{"compound": "Al₂In₅P₂As₅", "space_group": "R3m", "method": "MACE-MPA-0 (machine-learned potential)", "shear modulus (Hill average) [GPa]": 24.88, "Young's modulus (Hill average) [GPa]": 65.70, "elastic constant C11 [GPa]": 101.9, "elastic constant C12 [GPa]": 43.70, "elastic constant C13 [GPa]": 36.60, "elastic constant C33 [GPa]": 111.9}
{"compound": "PbIn₄SiP₄", "space_group": "Amm2", "method": "PBEsol", "volume [Å³ per atom]": 23.3}
{"compound": "Al₄In₂N₅P", "space_group": "P3m1", "method": "PBE", "density of states within about 0.4 eV of the Fermi level [states/eV per atom]": 0.043}
{"compound": "SnSi3", "space_group": "P3m1", "system": "+3.6% uniaxial strain along [1-100]", "method": "PBEsol", "volume [Å³ per atom]": 23.7}
{"compound": "AlCuPt", "space_group": "F4̄3m", "method": "PW91", "theoretical band gap [eV]": 0.00}
{"compound": "Zn₂CdPAs", "space_group": "P4mm", "system": "on the lattice of PbZn2PAs", "method": "LDA", "density of states within about 0.2 eV of the Fermi level [states/eV per atom]": 0.289}
{"compound": "NbTiN₂", "space_group": "P4/mmm", "method": "optB88-vdW", "volume [Å³ per atom]": 10.4}
{"compound": "WV₂C₃", "space_group": "I4/mmm", "method": "MACE-MPA-0 (machine-learned potential)", "energy of formation [eV per atom]": -0.27}
{"compound": "AlGa₅P₂As₄", "space_group": "R3", "system": "at 2 GPa", "method": "PBEsol", "hole mass (harmonic mean over directions) [m_e]": 0.199}
{"compound": "AlGa₂In₃P₆", "space_group": "Cm", "method": "r2SCAN", "density [g/cm³]": 4.211, "mean distance to the nearest neighbour [Å]": 2.424, "lattice constant a [Å]": 17.54, "lattice constant b [Å]": 4.008, "lattice constant c [Å]": 8.030, "β of the conventional cell [°]": 103.3}
{"compound": "2H-CuGaO2", "space_group": "P63/mmc", "system": "+0.5% biaxial strain in the (11-20) plane", "method": "LDA", "mean electron mass [electron masses]": 0.48}
{"compound": "SnHfO4", "space_group": "Cmmm", "method": "PBEsol", "volume [Å³ per atom]": 12.3}
{"compound": "orthorhombic GeS", "system": "+1.2% biaxial strain in the (100) plane", "observed": "unstrained GeS (Pnma): smallest direct gap 1.6 eV (single crystal, room-temperature absorption)", "method": "HSE06@PBE", "theoretical smallest direct gap [eV]": 2.046}
{"compound": "Hg₅Se₂Te₃", "space_group": "I4̄m2", "method": "PBEsol", "remark": "without LO-TO splitting", "top optical phonon [cm⁻¹]": 154}
{"compound": "Ru4Cu3Al3", "space_group": "C2/m", "system": "+3% biaxial strain in the (001) plane, other dimensions held", "method": "LDA", "density of states within about 0.2 eV of the Fermi level [states/eV per atom]": 0.885}
{"compound": "tetragonal Al₃Zr", "observed": "volume 17.28 Å³/atom (diffraction)", "method": "EAM (force field)", "volume [Å³ per atom]": 18.5}
{"compound": "GaIn2BN4", "space_group": "Cm", "system": "at 2 GPa", "method": "PBE", "lattice constant a [Å]": 11.90, "lattice constant b [Å]": 3.288, "lattice constant c [Å]": 5.545, "density [g/cm³]": 6.243, "mean distance to the nearest neighbour [Å]": 1.804, "shortest distance from N to its first shell of neighbours [Å]": 1.503}
{"compound": "BAl2Sb2As", "space_group": "P3m1", "method": "PBE+D4", "energy of formation [eV per atom]": 0.28}
{"compound": "AlSc₂YN₄", "space_group": "R3m", "method": "HSE06+D3(BJ)", "theoretical smallest direct gap [eV]": 2.449}
{"compound": "SnZrSr₂O₆", "space_group": "P4/mbm", "method": "HSE06@PBE", "theoretical band gap [eV]": 4.26}
{"compound": "PtSiCSn", "space_group": "P3m1", "system": "on the lattice of PbSiCSn", "method": "rev-vdW-DF2", "remark": "doubtful: a control may not isolate what it is meant to, or may not be quite as described", "density of states within about 0.4 eV of the Fermi level [states/eV per atom]": 0.408}
{"compound": "Cd2Zn2S3Se", "space_group": "R3m", "system": "+1.5% uniaxial strain along [0001]", "method": "r2SCAN", "volume [Å³ per atom]": 23.3}
{"compound": "LuLaK₂S₄", "space_group": "C2/m", "method": "MACE-MPA-0 (machine-learned potential)", "remark": "without LO-TO splitting", "top optical phonon [cm⁻¹]": 259}
{"compound": "Ca2Y2CAs2", "space_group": "P-6m2", "method": "PET-MAD-S 1.6 (machine-learned potential)", "volume [Å³ per atom]": 25.9}